DFT results

With PET-OMat-S (machine-learned potential), we obtain for LaPd4Al3 in C2/m, monoclinic ((0001) biaxial strain, ε = +2%) a strain energy of 8.050 meV per atom and an average of the two in-plane principal stresses (tension taken as positive) of 3.447 GPa. With AM05, we obtain for Fe6Al2O in Fm-3m, cubic (120° spin structure) a maximum spin magnetic moment on a single atom of 0.918 μ_B and a total energy with respect to the ferromagnetically initialised state of 33.17 meV per Fe atom. Calculations on CsPdO6Br in P312 with DD-r2SCANH yield a calculated E_g^dir of 3.651 eV. Calculations on ZrTa2SnSe8 in P2/m, monoclinic (+2% [010] uniaxial strain, lateral dimensions fixed) with SCAN+rVV10 (remark: doubtful: the cells may differ in a second way, such as a distortion that only some of them made, so their differences needn't come from the stated change) yield a strain energy of 1.110 meV per atom and an applied uniaxial stress (σ > 0 for tension) of 1.171 GPa. Calculations on Mg4Zn3O7 in R-3m (R-3m order with 29% unlike pairs) with BLYP yield a heat of formation of -2.30 eV atom⁻¹. Calculations on CoPdAs in P4/nmm, tetragonal with LDA yield an electronic density of states near the Fermi level (within about 0.2 eV) of 0.211 states/eV per atom. With r2SCANh, we obtain for Hf2SnS5Se in P3m1, trigonal ((0001) biaxial strain, ε = +3%) a calculated bandgap energy of 1.65 eV. Calculations on CS2 in P4_2/mnm, tetragonal ((001) biaxial strain, ε = +0.75%) with HSE06+D3 yield a lowest zone-centre optic mode frequency (negative when imaginary) of 36.77 cm-1. With WC, we obtain for ScAl6GaAs8 in P3m1, trigonal (remark: doubtful: it includes the strain energy of another functional's geometry) a heat of formation of -0.49 eV atom⁻¹. With GFN1-xTB (tight binding), we obtain for TaSi3C4 in Amm2, orthorhombic (remark: without LO-TO splitting) an ω_max(Γ) of 753 cm-1. Calculations on Ca3CoNb2O9 in P-3m1, trigonal with AM05 yield a magnetization M of 0.20 μB/atom. With r2SCAN, we obtain for CuNbMo14 in Cmmm, orthorhombic (at 6 GPa) an atomic volume of 15.3 A^3/atom. With r2SCAN+D3(BJ), we obtain for S in P2_1/c, monoclinic a length of lattice vector a of 9.716 Å, a cell parameter along the b axis of 7.702 Å, a c lattice constant of 9.319 Å, a ρ of 2.188 g/cm3, a mean nearest-neighbor separation of 2.002 Å and a conventional-cell β of 102.4 °. In experiments on S (P21/c), a = 9.68, b = 7.641, c = 9.409 Å (163 K, X-ray structure analysis, on the paper's own axes) and the density is 2 g/cm³ (monoclinic, 298 K). Calculations on RaN2 in C2/c (+1.5% biaxial strain in the (010) plane) with TASK yield an electronic density of states near the Fermi level (within about 0.2 eV) of 0.610 states/eV per atom. With PET-OMat-S (machine-learned potential), we obtain for AgLiWO4 in I-4, tetragonal (remark: without LO-TO splitting) an ω_max(Γ) of 864 cm-1. With BLYP, we obtain for Sc3FeSn in Pm-3m, cubic an atomic volume of 23.0 A^3/atom. With LDA, we obtain for Al6PSb5 in Pmmm, orthorhombic (at 1.5 GPa) an electronic density of states near the Fermi level (within about 0.4 eV) of 0.479 states/eV per atom. With MACE-MPA-0 (machine-learned potential), we obtain for MgCd2Zn2O5 in I-4m2 an elastic tensor component C44 of 43.14 GPa, an isotropic Poisson ratio (VRH) of 0.371, a speed of sound (longitudinal, polycrystalline) of 5.185 km/s, a shear sound speed (polycrystalline) of 2.349 km/s and a Θ_D (elastic) of 326.7 K. Calculations on ZnCdS4 in P2_1/c, monoclinic with PBEsol yield a ρ of 4.510 g/cm3, a mean nearest-neighbor separation of 2.238 Å, a length of lattice vector a of 6.077 Å, a cell parameter along the b axis of 6.093 Å, a c lattice constant of 6.087 Å and a conventional-cell β of 90.86 °. With PBEsol, we obtain for Fe7InN2 in P4/mmm, tetragonal an electron spin polarization in an energy window around E_F of -44.93 % and a maximum spin magnetic moment on a single atom of 2.814 μ_B. With SevenNet-0 (machine-learned potential), we obtain for Sr4AuCd3 in Pmm2, orthorhombic a heat of formation of -0.44 eV atom⁻¹. With LDA, we obtain for Bi2Se2ICl in P3m1 (remark: doubtful: it includes the strain energy of another functional's geometry) a heat of formation of -0.70 eV atom⁻¹. Calculations on Sc2TaNbO8 in Pnc2, orthorhombic (at 16 GPa) with r2SCAN yield a length of lattice vector a of 4.931 Å, a cell parameter along the b axis of 4.417 Å, a c lattice constant of 11.95 Å, a ρ of 6.274 g/cm3, a mean nearest-neighbor separation of 1.938 Å and a minimum first-shell coordination distance d_min of O of 1.874 Å. With LDA, we obtain for W3Te4 in P6_3/m, hexagonal a lowest zone-centre optic mode frequency (negative when imaginary) of 54.25 cm-1.